Simulation summary

With r2SCAN+rVV10, we obtain for a neutral vacancy on the sulfur sublattice in Ca15Mg6Sb4As2S12 (P3, No. 143) a change of the net moment by a vacancy of 1 μB.

Calculations on Mg3Ge2Se2 (R-3m, No. 166) with r2SCAN+rVV10 yield a net magnetic moment of 0.00 μB per atom.

With HSE06, we obtain for alpha-TeO2 (P4_12_12, No. 92) a computed band gap of 4.18 eV. Experiment gives it a band gap of 3.58 eV (powder, 295 K, diffuse reflectance).

Calculations on Ga2Al2GeSb2Te (P222, No. 16) with r2SCAN yield a shear modulus of 33 GPa and a Young's modulus of 82 GPa.

Calculations on MnTcSi14N32 (P-1, No. 2) with r2SCAN yield a density of 4.56 g/cm³, an energy above competing phases of 415 meV/atom and a cohesive energy of 5.24 eV/atom.

With r2SCAN, we obtain for LaFe3 (Cmcm, No. 63) a volume of 18.1 Å³ per atom.

With r2SCAN, we obtain for V3Ni10Cu5Pb2 (Amm2) a volume of 13.1 Å³ per atom.

Calculations on CsRh10Al8Te2 (Amm2) with r2SCAN (remark: the magnetic order is undecided) yield a net magnetic moment of 0.01 μB per atom.